Simulation summary

hybrid DFT (HSE06) run on HfZrS6 (Pm) finished: calculated direct band gap = 2.01 eV, calculated SOC-corrected band gap = 1.94 eV, calculated spin-orbit-corrected direct band-gap energy = 2.00 eV
hybrid DFT (HSE06) run on W3Te2Se4 (P-6m2) finished: calculated direct band gap = 1.10 eV, calculated SOC-corrected band gap = 0.78 eV, calculated spin-orbit-corrected direct band-gap energy = 0.78 eV
hybrid DFT (HSE06) run on ScInVCl₆ (P3̄1c, #163) finished: calculated direct band gap = 3.15 eV
hybrid DFT (HSE06) run on TlMnAuS₂ (Cmme, #67) finished: calculated direct band gap = 1.55 eV, calculated SOC-corrected band gap = 1.19 eV
hybrid DFT (HSE06) run on BaAgScSe3 (Cmcm) finished: calculated direct band gap = 1.99 eV, calculated SOC-corrected band gap = 1.62 eV
DFT (r2SCAN) run on Rb₂Sr₂NpO₆ (C2/m, #12) finished: calculated direct band gap = 2.25 eV, calculated SOC-corrected band gap = 1.92 eV
hybrid DFT (HSE06) run on Na4Ge2S5 (P-1) finished: calculated direct band gap = 3.43 eV, calculated SOC-corrected band gap = 3.32 eV
hybrid DFT (HSE06) run on TlCr3O8 (C2/m) finished: calculated direct band gap = 3.07 eV, calculated SOC-corrected band gap = 3.01 eV
hybrid DFT (HSE06) run on BaZnTiF₇ (P2₁/c, #14) finished: calculated direct band gap = 3.44 eV
hybrid DFT (HSE06) run on Rb₂Cu₂HfSe₄ (C2/m, #12) finished: calculated direct band gap = 0.64 eV, calculated SOC-corrected band gap = 0.63 eV, calculated spin-orbit-corrected direct band-gap energy = 0.63 eV
hybrid DFT (HSE06) run on AgPu₄O₁₂ (C2/m, #12) finished: calculated direct band gap = 1.17 eV
hybrid DFT (HSE06) run on CdTc2O8 (P-3m1) finished: calculated direct band gap = 4.74 eV, calculated SOC-corrected band gap = 4.71 eV
hybrid DFT (HSE06) run on Tl₂AgF₈ (C2/m, #12) finished: calculated direct band gap = 2.79 eV, calculated SOC-corrected band gap = 2.55 eV
r2SCAN+rVV10 run on Sn₂O(C₄O₄)·H₂O (C2/m, #12) finished: calculated direct band gap = 2.39 eV, calculated SOC-corrected band gap = 2.32 eV
r2SCAN+rVV10 run on SrAl₂Te₂Se₂ (Cccm, #66) finished: calculated direct band gap = 2.87 eV, calculated SOC-corrected band gap = 2.44 eV
hybrid DFT (HSE06) run on MnZn₂H₅ (Imm2, #44) finished: calculated direct band gap = 2.55 eV, calculated SOC-corrected band gap = 2.55 eV
hybrid DFT (HSE06) run on Y7FeI12 (R-3) finished: calculated direct band gap = 0.60 eV, calculated SOC-corrected band gap = 0.44 eV
hybrid DFT (HSE06) run on CaAgAlF₆ (P3̄1c, #163) finished: calculated direct band gap = 5.14 eV, calculated SOC-corrected band gap = 5.04 eV
hybrid DFT (HSE06) run on RbBaPuCl₆ (P3̄1c, #163) finished: calculated direct band gap = 3.70 eV
hybrid DFT (HSE06) run on NaTl2TiF6 (I4/mmm) finished: calculated direct band gap = 2.66 eV, calculated SOC-corrected band gap = 2.37 eV
r2SCAN+U run on CrZrNbO₆ (P4₂nm, #102) finished: calculated direct band gap = 2.50 eV
hybrid DFT (HSE06) run on Ca2V2O7 (C2/m) finished: calculated direct band gap = 4.93 eV, calculated SOC-corrected band gap = 4.78 eV [expt.: Ca2V2O7 (P-1): band gap = 2.67 eV (powder, UV-visible absorption edge)]
DFT (r2SCAN) run on RbLi₆NpO₆ (R3̄m, #166) finished: calculated direct band gap = 1.24 eV, calculated SOC-corrected band gap = 1.01 eV
hybrid DFT (HSE06) run on In₂WO₆ (P4₂/mnm, #136) finished: calculated direct band gap = 3.07 eV, calculated SOC-corrected band gap = 3.06 eV, calculated spin-orbit-corrected direct band-gap energy = 3.06 eV
hybrid DFT (HSE06) run on CdGeIrO6 (P-31c) finished: calculated direct band gap = 1.67 eV
hybrid DFT (HSE06) run on KBa₂AcF₈ (I4̄m2, #119) finished: calculated direct band gap = 8.79 eV, calculated SOC-corrected band gap = 8.57 eV, calculated spin-orbit-corrected direct band-gap energy = 8.63 eV
r2SCAN+U+rVV10 run on AgWCl6 (P-1) finished: calculated direct band gap = 0.66 eV, calculated SOC-corrected band gap = 0.40 eV
hybrid DFT (HSE06) run on Cs2Al2Sb2O7 (P-3m1) finished: calculated direct band gap = 4.82 eV, calculated SOC-corrected band gap = 4.72 eV, calculated spin-orbit-corrected direct band-gap energy = 4.81 eV
hybrid DFT (HSE06) run on Li3PmHo2Te6 (C2/m) (remark: 4f levels left out) finished: calculated direct band gap = 2.18 eV, calculated SOC-corrected band gap = 1.20 eV, calculated spin-orbit-corrected direct band-gap energy = 2.06 eV
hybrid DFT (HSE06) run on CaLaGa₃O₇ (P2₁, #4) finished: calculated direct band gap = 5.02 eV, calculated SOC-corrected band gap = 5.01 eV
hybrid DFT (HSE06) run on Rb3ErSc2Se6 (C2/m) (remark: 4f levels left out) finished: calculated direct band gap = 3.07 eV
r2SCAN+rVV10 run on Ag₂InAsTe₄ (I4̄, #82) finished: calculated direct band gap = 0.96 eV, calculated SOC-corrected band gap = 0.63 eV